First-principles data

Compound  Symmetry  Case  measured  Functional  Remark  Result
PbBi  C2/m  -  -  DFT (LDA)  -  D(E) averaged from about 0.2 eV below to about 0.2 eV above E_F 0.553 states/eV per atom
Mn2STe  P3m1  on the lattice of Cd2STe  -  DFT-PBE  -  magnetic moment 2.50 μ_B/atom
ZnN2H4Se  P21  -  -  DFT-r2SCAN  -  mean atomic volume 11.3 Å3/atom
KLaSn2O6  P4/mmm  +1% biaxial strain in the (001) plane  -  DFT-r2SCAN  -  lattice parameter a 4.095 Å; lattice parameter c 8.118 Å; calculated density 6.238 g cm⁻³; avg. NN distance r_NN 2.193 Å; minimum first-shell coordination distance d_min of O 2.001 Å; distance from O to its farthest first-shell neighbor 2.067 Å
ZB indium phosphide  -  -2.25% uniaxial strain along [110]  unstrained InP (F-43m): volume = 25.27 Å³/atom (diffraction)  optB88-vdW  -  mean atomic volume 26.4 Å3/atom
N-melilite (Y2Si3N4O3)  -  -  -  SevenNet-0 (machine-learned potential)  -  ΔH_f -2.13 eV/atom
silica (SiO2)  Ama2  +2% biaxial strain in the (100) plane, other dimensions held  unstrained SiO2 (quartz, P3121): band gap = 9.0 eV (approximate)  DFT (LDA)  -  calculated band-gap energy 6.40 eV
Ni2Cu3  R-3m  +3% uniaxial strain along [0001]  -  EAM (force field)  -  mean atomic volume 11.7 Å3/atom
FeCoPt2  Cmmm  +3% shear strain between [001] and [010]  -  EAM (force field)  -  strain-induced change in total energy 3.350 meV atom⁻¹; shearing stress 2.786 GPa
La2PtPdBi2  R3m  -  -  SevenNet-0 (machine-learned potential)  -  incompressibility 70 GPa
CaAl2Si2-type BaCd2As2  P-3m1  on the lattice of BaCd2P2  -  DFT-PBE  -  avg. NN distance r_NN 2.810 Å; ⟨d_NN⟩ (As site, 4-fold coordination) 2.733 Å
LiMo2O4  Fd-3m  -  -  DFT (LDA)  -  D(E) averaged from about 0.4 eV below to about 0.4 eV above E_F 0.467 states/eV per atom
2H-silicon carbide  -  started as wurtzite  -  GFN1-xTB (tight binding)  -  energy relative to the P3m1 phase 22.94 meV atom⁻¹
Sr2HfZrO6  P21/c  +1.6% biaxial strain in the (001) plane  -  DFT-r2SCAN  -  strain-induced change in total energy 6.444 meV atom⁻¹; mean in-plane stress (negative in compression) 4.789 GPa
Ca4SnPbO8  P2/m  -  -  DFT-r2SCAN  -  CBM effective mass 0.45 m_e
BaHf3O6  P4/mmm  -  -  MACE-MPA-0 (machine-learned potential)  without LO-TO splitting  highest Γ-point phonon frequency 722 cm^-1